DFT results

According to GGA-PBE, B_Si in willemite-II Si3N4 (space group No. 220) (substituted fraction x = 1/12) has an a of 6.433 Å, an avg. dopant–NN distance (4 neighbors) of 1.614 Å and a relative change in volume per atom of -2.546 %.
At the GGA-PBE level, Se_S in tetragonal PdS (substituted fraction x = 1/16) shows an a of 6.541 Å, a unit-cell parameter c of 6.699 Å, an avg. dopant–NN distance (4 neighbors) of 2.451 Å and a relative change in volume per atom of 0.917 %.
According to PBE+D3(BJ), L-SbOF (space group No. 62) has an a of 8.714 Å, a lattice parameter b of 4.144 Å and a unit-cell parameter c of 5.503 Å. Experimentally, it has a = 8.873, b = 4.099, c = 5.483 Å (diffraction, on the paper's own axes).
According to GGA-PBE, NbWO4 (space group No. 119) has an a of 4.002 Å, a unit-cell parameter c of 8.562 Å, a calculated density of 8.252 g/cc, an average nearest-neighbour interatomic distance of 2.001 Å and a minimum interatomic distance of 2.001 Å.
At the r²SCAN level, C_N (4-fold site) in LiGe2N3 (space group No. 36) (substituted fraction x = 1/18) shows an a of 9.610 Å, a lattice parameter b of 5.529 Å, a unit-cell parameter c of 5.045 Å, an avg. dopant–NN distance (2 neighbors) of 1.873 Å and a relative change in volume per atom of 0.969 %.
According to r²SCAN, MgAgAs-type LuNiSb has an a of 6.224 Å, a calculated density of 9.789 g/cc, an average nearest-neighbour interatomic distance of 2.695 Å and a mean separation ⟨d⟩ between lutetium and its 4 closest neighbors of 2.695 Å. Measurements on it find a = 6.226 Å (295 K, powder X-ray diffraction).
According to r²SCAN, WSi3C4 (space group P3m1) has an a of 3.092 Å and a unit-cell parameter c of 21.17 Å.
According to GGA-PBEsol, Ti2CN (space group No. 59) has an a of 3.004 Å, a lattice parameter b of 4.245 Å and a unit-cell parameter c of 6.022 Å.
At the GGA-PBE level, NbNi3 (space group No. 59) shows an a of 4.253 Å, a lattice parameter b of 5.112 Å, a unit-cell parameter c of 4.551 Å, a calculated density of 9.027 g/cc, an average nearest-neighbour interatomic distance of 2.533 Å and a minimum interatomic distance of 2.524 Å. Experimentally, it has a = 4.25, b = 5.11, c = 4.54 Å (diffraction, on the paper's own axes).
At the r²SCAN level, Al_Ga in Li2AuGa (space group No. 216) (substituted fraction x = 1/8) shows an a of 6.163 Å, an avg. dopant–NN distance (8 neighbors) of 2.670 Å and a relative change in volume per atom of 0.006 %.
According to GGA-PBEsol, rock-salt CaSe has an a of 5.876 Å, a calculated density of 3.897 g/cc, an average nearest-neighbour interatomic distance of 2.938 Å and a mean separation ⟨d⟩ between selenium and its 6 closest neighbors of 2.938 Å. Experimentally, it has a = 5.91 Å (rocksalt) and a density of 3.8 g/cm³.
At the GGA-PBEsol level, La_Ba (site 3 of 3) in Ba4Nb2O9 (space group No. 176) (substituted fraction x = 1/8) shows an a of 6.055 Å, a unit-cell parameter c of 15.81 Å, an avg. dopant–NN distance (6 neighbors) of 2.365 Å and a relative change in volume per atom of -3.904 %.
According to GGA-PBE, Pb2SnS3 (space group P21/m) has an a of 7.310 Å, a lattice parameter b of 4.208 Å, a unit-cell parameter c of 10.32 Å, a calculated density of 6.583 g/cc, an average nearest-neighbour interatomic distance of 2.890 Å and a β (conventional cell) of 90.18 deg.
According to GGA-PBE, N_O in N-phase NaNbO3 (x_N = 16.7%) has an a of 5.618 Å, a unit-cell parameter c of 13.84 Å, a mean dopant–nearest-neighbour distance of 2.027 Å and a relative change in volume per atom of 1.918 %.
According to GGA-PBEsol, CaMg2Sb2 (space group P-3m1) has an a of 4.642 Å and a unit-cell parameter c of 7.463 Å. Measurements on CaMg2Sb2 (P-3m1) find a = 4.649, c = 7.561 Å (polycrystal, powder X-ray diffraction).
According to GGA-PBE, Na_K (site 1 of 2) in KAuC2N2 (space group No. 148) (substituted fraction x = 1/6) has an a of 7.388 Å, a unit-cell parameter c of 26.40 Å, an avg. dopant–NN distance (6 neighbors) of 2.634 Å and a relative change in volume per atom of -4.191 %.
At the GGA-PBEsol level, orthorhombic CaH2 shows an a of 5.806 Å, a lattice parameter b of 3.531 Å and a unit-cell parameter c of 6.683 Å. When CaH2 (Pnma) is measured, a = 5.995, b = 3.598, c = 6.806 Å (293 K, diffraction, on the paper's own axes).
At the GGA-PBEsol level, ordered HgS0.2Te0.8 (space group No. 44) shows an a of 4.531 Å, a lattice parameter b of 22.64 Å, a unit-cell parameter c of 6.353 Å, a calculated density of 7.874 g/cc, an average nearest-neighbour interatomic distance of 2.707 Å and a mean separation ⟨d⟩ between mercury and its 4 closest neighbors of 2.771 Å.
At the GGA-PBEsol level, In5Sn (space group No. 12) shows an a of 16.60 Å, a lattice parameter b of 3.406 Å, a unit-cell parameter c of 5.554 Å, a calculated density of 7.557 g/cc, an average nearest-neighbour interatomic distance of 3.246 Å and a β (conventional cell) of 104.3 deg.
At the r²SCAN+D3(BJ) level, P_S in demicheleite-(Cl) (BiSCl) (x_P = 25%) shows an a of 8.058 Å, a lattice parameter b of 4.000 Å, a unit-cell parameter c of 9.577 Å, an avg. dopant–NN distance (3 neighbors) of 2.671 Å and a relative change in volume per atom of -0.262 %.
According to r²SCAN, In2AlN2P (space group No. 8) has an a of 13.16 Å, a lattice parameter b of 3.671 Å and a unit-cell parameter c of 8.699 Å.
According to r²SCAN+D3(BJ), ZrSnS2Se2 (space group No. 10) has an a of 6.081 Å, a lattice parameter b of 3.724 Å and a unit-cell parameter c of 6.577 Å.
According to GGA-PBEsol, anti-CdI2-type Ta2C has an a of 3.097 Å and a unit-cell parameter c of 4.927 Å. Measurements on it find a = 3.094, c = 4.918 Å.
At the GGA-PBEsol level, Sn_Al in tetragonal Pt3Al (space group No. 127) (x_Sn = 25%) shows an a of 5.528 Å, a unit-cell parameter c of 7.813 Å, an avg. dopant–NN distance (10 neighbors) of 2.781 Å and a relative change in volume per atom of 2.560 %.
At the GGA-PBEsol level, Zn substituting for Na in Na2SiO3 (space group Cmc21) (25% Zn) shows an a of 10.32 Å, a lattice parameter b of 6.175 Å, a unit-cell parameter c of 4.913 Å, an avg. dopant–NN distance (5 neighbors) of 2.404 Å and a relative change in volume per atom of 0.647 %.
At the GGA-PBEsol level, H_N (site 1 of 3) in Ta2W3C2N3 (space group No. 156) (x_H = 11.1%) shows an a of 2.911 Å, a unit-cell parameter c of 14.20 Å, an avg. dopant–NN distance (6 neighbors) of 2.211 Å and a relative change in volume per atom of 0.020 %.
At the GGA-PBE level, ordered In0.25Ga0.75P (space group No. 156) shows an a of 3.960 Å, a unit-cell parameter c of 13.09 Å, a calculated density of 4.184 g/cc, an average nearest-neighbour interatomic distance of 2.408 Å and a minimum interatomic distance of 2.380 Å.
According to r²SCAN, Ta_Nb (site 5 of 8) in Nb2CN (space group No. 6) (substituted fraction x = 1/16) (remark: doubtful: the cells may differ in a second way, such as a distortion that only some of them made, so their differences needn't come from the stated change) has an a of 6.314 Å, a lattice parameter b of 3.144 Å, a unit-cell parameter c of 8.901 Å and an avg. dopant–NN distance (6 neighbors) of 2.206 Å.
According to GGA-PBE, ordered Zr0.5Ti0.5Si (space group No. 31) has an a of 3.729 Å, a lattice parameter b of 6.768 Å, a unit-cell parameter c of 5.184 Å, a calculated density of 4.956 g/cc, an average nearest-neighbour interatomic distance of 2.545 Å and a minimum interatomic distance of 2.444 Å.
At the r²SCAN level, Sn substituting for Zn (next to 8 Al and 4 Zn) in Zn3Al5 (space group P2/m) (1 in 12) shows an a of 4.891 Å, a lattice parameter b of 2.804 Å, a unit-cell parameter c of 9.252 Å, an avg. dopant–NN distance (12 neighbors) of 2.911 Å and a relative change in volume per atom of 2.730 %.
At the r²SCAN level, S_Sb (next to 3 Ga and 1 In) in ordered In0.5Ga0.5Sb (space group No. 156) (substituted fraction x = 1/18) shows an a of 4.473 Å, a unit-cell parameter c of 7.337 Å, an avg. dopant–NN distance (4 neighbors) of 2.615 Å and a relative change in volume per atom of -0.941 %.
According to r²SCAN, Sn2GeSi (space group P3m1) has an a of 4.270 Å and a unit-cell parameter c of 14.18 Å.